Computed values

* In$_{2}$ClI [#38]: HSE06 calculated energy gap 1.52 eV
* germanium tetrafluoride, two-dimensional (2D) nanosheet: PBE nearest-neighbor distance averaged over all atoms 1.804 angstrom, distance between the outermost atomic planes 3.459 angstrom, cell length a 3.833 angstrom, Ge-site bond length averaged over the 6 nearest neighbours 1.854 angstrom
* SiTeO$_{4}$ [#65]: PBE V/N 11.2 A^3/atom
* molybdenum ditelluride, two-dimensional (2D) nanosheet: HSE06 CBM depth below vacuum 3.48 eV
* B3 beryllium selenide: r2SCAN+D4 G$_{Hill}$ 57.17 GPa, VRH Young's modulus 139.1 GPa, elastic tensor component C$_{11}$ 136.4 GPa, elastic tensor component C$_{12}$ 54.33 GPa, elastic tensor component C$_{44}$ 71.40 GPa
* Ba$_{2}$ScNbO$_{6}$ [#123]: PBE crystallographic density D$_{x}$ 5.858 g cm⁻³, nearest-neighbor distance averaged over all atoms 2.190 angstrom, cell length a 4.146 angstrom, cell parameter along the c axis 8.386 angstrom, Ba-site bond length averaged over the 4 nearest neighbours 2.838 angstrom
* GaSc3N4 [P4/mmm]: optB88-vdW calculated smallest valence-to-conduction band gap at the same k-point 0.352 eV
* MgCoO$_{2}$ [#47]: LDA (remark: doubtful) average DOS within approximately ±0.4 eV of the Fermi level 0.751 states/eV per atom
* CaSc$_{2}$NbO$_{6}$ [#155]: SevenNet-l3i5 (machine-learned potential) ΔH$_{f}$ -2.92 eV/atom
* Hg$_{2}$MgZn$_{3}$Se$_{6}$ [#9]: PET-MAD-S 1.6 (machine-learned potential) G$_{Hill}$ 20.88 GPa, VRH Young's modulus 55.35 GPa, maximum zone-centre vibrational frequency of the computational cell 299.8 1/cm, configurational energy relative to the ordered P1 structure containing 50% unlike pairs -1.449 meV per atom
* GeBiSbTe4, sheet: PBE cell length a 4.330 angstrom, lattice constant b 7.521 angstrom, nearest-neighbor distance averaged over all atoms 2.971 angstrom, distance between the outermost atomic planes 11.01 angstrom
* Ni$_{6}$BC$_{2}$ [#189]: MACE-MPA-0 (machine-learned potential) elastic tensor component C$_{11}$ -599.2 GPa, elastic tensor component C$_{12}$ 1140 GPa, elastic tensor component C$_{13}$ 200.5 GPa, elastic tensor component C$_{33}$ 283.1 GPa, elastic tensor component C$_{44}$ 101.4 GPa
* GaAl$_{2}$N$_{3}$ [#156], uniaxial strain ∥ [0001]: +3%: LDA (remark: doubtful) hole effective mass m$_{h}$* harmonically averaged over directions 0.564 mₑ
* Ge$_{3}$HfO$_{8}$ [#71]: GLLB-SC hole effective mass m$_{h}$* harmonically averaged over directions 1.942 mₑ
* indium phosphide: GFN1-xTB (tight binding) G$_{Hill}$ 26.05 GPa, VRH Young's modulus 69.32 GPa, energy relative to wurtzite -12.69 meV per atom [experiment: shear modulus 34 GPa, Young's modulus 92 GPa (zincblende, single crystal, 300 K, any direction within (111) plane, derived from measured elastic constants, ultrasound velocity)]
* ZrO2 [Pnma]: HSE06@PBE calculated smallest valence-to-conduction band gap at the same k-point 6.248 eV [experiment: ZrO2 (monoclinic, P21/c): smallest direct gap 5.3 eV (electron energy loss spectroscopy)]